Crystal; Symmetry; System; experiment; Method; Calculated bandgap energy [eV]
Ga3Ge2O14SbSr3; P321, #150; +3% biaxial (0001) strain at constant perpendicular cell length; -; GW (G₀W₀@r2SCAN); 5.2
Lu2Ge2O7; C2/m; on the lattice of Lu2Si2O7; -; HSE06; 6.0
Al8RhTi2; P4/mmm, #123; -; -; SCAN; 0.0
PbSeSn4Te4; I4mm, #107; -; -; HSE06; 0.4
BaGa2H2; P-3m1, #164; -; -; r2SCAN; 0.0
Al2AsInP2; I-4m2, #119; -3.6% uniaxial deformation along [110], cell otherwise fixed; -; LDA; 1.1
halite (common salt); -; +0.8% (110) biaxial strain; unstrained NaCl (cubic, Fm-3m): band gap = 8.8 eV; GW (G₀W₀@LDA); 8.0
Mg2Zr3; R-3m, #166; same cell size and shape as Ti3Mg2; -; HSE06; 0.0
H4PdSr; Immm, #71; +4.5% shear, axes [001] and [100]; -; HSE06; 2.4
AcHNaSb; P-6m2, #187; -; -; AK13; 1.1
InLiPdRu; F-43m, #216; -; -; MS2; 0.0
ordered In0.5Al0.5Cl3; C2, #5; +1% biaxial (001) strain at constant perpendicular cell length; -; r2SCAN+D3(BJ); 4.3
PtSSe3Ti; Pm, #6; +0.75% (100) biaxial strain; -; HSE06+D3(BJ); 0.2
As2BaHfO8; P-3, #147; -; -; B3LYP; 6.3
BaLiCuSi; R3m; on the lattice of BaPdCuSi; -; r2SCAN+SOC; 0.0
HfMg2O4; Pbam, #55; -; -; PBEsol; 4.2
SrAgIrGe2; I-4m2; -; -; HSEsol+SOC; 0.0
AsO3Sc; R3m, #160; -; -; DD-RSH-CAM+SOC; 6.9
Ba2H2S; P-3m1, #164; -; -; HSE06; 3.0
InSb; Cmc21; -; InSb (sphalerite, F-43m): band gap = 0.17 eV (300 K, direct); AM05; 0.0
Sn2C3Si3; Cmm2; -; -; HSE06; 0.0
ordered K0.25Rb0.75AgSe; I4mm, #107; +5.4% shear, axes [001] and [110]; -; r2SCANh; 1.5
Al2GaN3; P63mc, #186; -; Al2GaN3 (alloy, P63mc): band gap = 4.87 eV (film, optical transmittance and reflectance); M11-L; 3.7
K2Sn2Se5S; P1; -; -; DD-r2SCANH; 2.4